Calculated properties

Formula; Space group; System; Functional; Volume per atom [Å³ per atom]; experimental value
MgSnN2 (magnesium tin nitride); R3m; -; SCAN; 14.0; -
SiO2; C2/c; -; GGA-PBE; 15.6; SiO2 (P3121): volume = 12.58 Å³/atom (diffraction)
AgO2 (silver oxide); Fd-3m; -; WC; 15.0; -
TiSi2O6; C2; -2.4% equibiaxial strain in (001); AM05+U; 14.8; -
ordered Sn0.25Ge0.75O; Cmmm; -; MACE-MPA-0 (machine-learned potential); 14.5; -
LaCeO3; P3m1; -; GGA-PBEsol; 15.4; -
MgHg2N2; I4/mcm; -; PET-OMat-S (machine-learned potential); 17.7; -
Ru; -; -3% equibiaxial strain in (10-10); GGA-PBE; 13.2; unstrained Ru (P63/mmc): volume = 13.57 Å³/atom (diffraction)